First-principles data

We ran PW91 on tantalum niobium vanadium oxide (TaNb2VO10) [#81] ((001) plane strained biaxially by -3.6%) and found that its theoretical band gap is 2.39 eV.
We ran DFT-PBE on Mn3O4 [I41/amd] (-2.25% uniaxial strain along [001]) (remark: not the ground state) and found that its volume is 11.5 Å³/atom. As measured, unstrained Mn3O4 (I41/amd) has a volume of 11.21 Å³/atom (diffraction).
When hafnium germanide (Hf3Ge2) [#127] (+3.6% axial strain in the [110] direction) is calculated with PET-MAD-S 1.6 (machine-learned potential), the volume is 18.9 Å³/atom.
We ran MACE-MPA-0 (machine-learned potential) on IrNiSi [F-43m] and found that its formation energy is 0.05 eV/atom.
We ran PET-OMat-S (machine-learned potential) on AlBNAs [#160] and found that its elastic constant C44 is 69.48 GPa.
We ran PET-OMAD-S (machine-learned potential) on SnGe4Si [C2] (+5.4% shear strain between [100] and [010]) and found that its energy relative to the unstrained cell is 9.103 meV/atom and its shear stress is 2.494 GPa.
We ran GW (G0W0@PBE) on TiSnS2Se2 [#156] (with the lattice vectors of HfSnS2Se2) and found that its theoretical smallest direct gap is 1.261 eV.
We ran r²SCAN+D3(BJ) on calcium gallium nitride (Ca6GaN5) [#193] and found that its volume is 17.0 Å³/atom.